Calculated properties

As measured, InP (F-43m) has a bulk modulus of 71 GPa (from measured elastic constants). According to PET-OMAD-S (machine-learned potential), InP (P-6m2) has a bulk modulus B of 70 GPa.
At the DFT (r2SCAN) level, Hf3Zr3N4O6 (Cm) (+1.5% shear strain between [001] and [100]) shows a calculated E_gap of 3.14 eV.
According to DFT-PBE, trigonal In2AlP2As (P3m1) has an electron effective mass of 0.07 m0.
At the DFT-PBEsol level, monoclinic AgGaSeTe (Cm) (-2.4% uniaxial strain along [001]) shows a V/N of 21.9 Å³ per atom.
According to DFT-PBEsol, tetragonal Cs2AuInBr6 (P4/mmm) (on the lattice of Cs2AuInI6) (remark: doubtful) has a DOS within ~0.2 eV of EF of 0.101 states/eV per atom.
According to DFT-PBE, wurtzite aluminum nitride (at 3 GPa) has an electron effective mass of 0.30 m0.
According to PET-MAD-S 1.6 (machine-learned potential), cubic RuSi2 (Fm-3m) (on the lattice of CoSi2) has a min. optical phonon freq. at Γ (imag. as negative) of 364.6 cm⁻¹.
According to DFT-PBEsol, TiSi5N8 (I-4) has a mass per unit volume of 3.541 g cm⁻³, an average nearest-neighbor distance of 1.752 Å, a lattice parameter a of 6.559 Å, a lattice constant c of 6.548 Å and a mean distance between the titanium site and the 4 closest atoms of 1.880 Å.